DFT results

Zr3FeRh2 [P4/mmm, No. 123] was studied in DFT (PBEsol), where its B_0 equals 169 GPa.
Cs2Na2OAt2 [I4/mmm, No. 139] was studied in r2SCAN meta-GGA (remark: without LO-TO splitting), where its ω_max(Γ) equals 294 cm-1.
Experimentally, TaIr (Pmma) has a volume of 15.47 Å³/atom (diffraction). Within PET-OMAD-S (machine-learned potential), TaIr [I41/amd, No. 141] is found to have an average volume per atom of 15.7 Å3/atom.
Au3AsTe4 [I-42m, No. 121] (+1.5% isotropic strain within the (001) plane) was studied in r2SCAN meta-GGA, where its lowest zone-center optical phonon frequency (negative if imaginary) equals 22.71 cm-1.
Within r²SCANh, RbKPdBr4 [Pmmm, No. 47] (shear strain of +2.25% between the [001] and [100] directions) is found to have a computed E_g of 2.32 eV.
Within r2SCAN meta-GGA, BaCu2O2 [I41/amd, No. 141] is found to have a lowest zone-center optical phonon frequency (negative if imaginary) of 50.02 cm-1, a direction-averaged optical dielectric constant of 5.543 and a n_avg (long-wavelength limit, mean over directions) of 2.354.
KFeO6Cl [P312, No. 149] was studied in MACE-MPA-0 (machine-learned potential), where its B_0 equals 36 GPa.
ordered Mg0.25Zn0.75Se [P-43m, No. 215] was studied in DFT-LDA, where its m_e* equals 0.11 m0.
MnGaGe [P4/nmm, No. 129] was studied in PBEsol+DMFT, where its largest long-lived d-shell local moment in the paramagnetic state equals 2.412 μB and its instantaneous d-shell moment (maximum over sites) equals 2.903 μB.
Ba2PbSnSe3S [Pm, No. 6] (+1% [001] uniaxial strain) was studied in PET-OMat-S (machine-learned potential), where its average volume per atom equals 32.9 Å3/atom.
Within DFT (PBEsol), Ni2TaAl3 [Cmmm, No. 65] is found to have a DOS near E_F (about ±0.2 eV) of 0.541 states/eV per atom, a Voigt–Reuss–Hill shear modulus of 79.69 GPa, a VRH Young's modulus of 205.6 GPa, a ν_H of 0.290, a longitudinal wave speed c_L in a polycrystal of 5.888 km s⁻¹ and a polycrystalline shear wave velocity of 3.202 km s⁻¹.
Within HSE03, NbRh3In2 [P4/mmm, No. 123] is found to have an elastic constant C33 of 263.6 GPa, an elastic constant C44 of 96.32 GPa, a ν_H of 0.322, a longitudinal wave speed c_L in a polycrystal of 5.144 km s⁻¹, a polycrystalline shear wave velocity of 2.636 km s⁻¹ and a Debye temperature from elastic constants of 348.1 K.
In2GaAlP4 [P3m1] (at 6 GPa) was studied in r2SCAN meta-GGA, where its lowest zone-center optical phonon frequency (negative if imaginary) equals 42.63 cm-1.
Within r2SCAN meta-GGA, ordered Zr2Al0.5Ga0.5 [I422, No. 97] is found to have a ΔH_f of -0.46 eV atom⁻¹.
Hf2RuTiO8 [Cmmm] (on the lattice of Hf2ZrTiO8) was studied in HSE06 hybrid DFT, where its computed E_g equals 1.92 eV.
Within DFT (PBEsol), Cu7AgP4 [P-43m] is found to have a ΔH_f of -0.05 eV atom⁻¹.
VTaCSe2 [P3m1, No. 156] (+0.75% isotropic strain within the (11-20) plane) was studied in r²SCAN+D3(BJ), where its DOS near E_F (about ±0.2 eV) equals 0.223 states/eV per atom, its energy difference ΔE with respect to the unstrained lattice equals 0.999 meV atom⁻¹ and its average of the two in-plane principal stresses (tension taken as positive) equals 1.310 GPa.
Within SevenNet-0 (machine-learned potential), Zr2MgAl [Pmmm] (remark: doubtful: it relaxed to a cell whose proportions differ from the given one's by over 8%) is found to have a ΔH_f of -0.20 eV atom⁻¹.
Sr4SnTe5 [R-3m, No. 166] was studied in r2SCAN meta-GGA, where its average volume per atom equals 36.8 Å3/atom.
In experiments on ZnAl2O4 (Fd-3m), the thermal conductivity is 27.3 W/(m K) (ceramic, 97.0% dense, xenon flash). ZnAl2O4 [Imma, No. 74] was studied in r2SCAN meta-GGA, where its lowest zone-center optical phonon frequency (negative if imaginary) equals 120.1 cm-1, its mean κ_lat (T = 300 K) equals 17.77 W/mK and its orientation-averaged phonon thermal conductivity at 300 K for isotopically pure material equals 18.24 W/mK.
Ta2TiNb3 [R-3m, No. 166] (using the Ta2Nb3V cell parameters) was studied in DFT (PBEsol) (remark: without LO-TO splitting), where its ω_max(Γ) equals 385 cm-1.
MnPd2Pb [Fm-3m] (on the lattice of MnPd2Sn) was studied in HSE06 hybrid DFT, where its computed E_g equals 0.00 eV.
Experiment gives SnO2 (P42/mnm) a band gap of 3.5 eV (rutile). rutile SnO2 [P42/mnm] was studied in PBEsol+D3, where its computed E_g equals 0.97 eV.
CsAuCdSe2 [Cmme, No. 67] (+1.5% isotropic strain within the (001) plane) was studied in r2SCAN meta-GGA, where its average volume per atom equals 31.9 Å3/atom.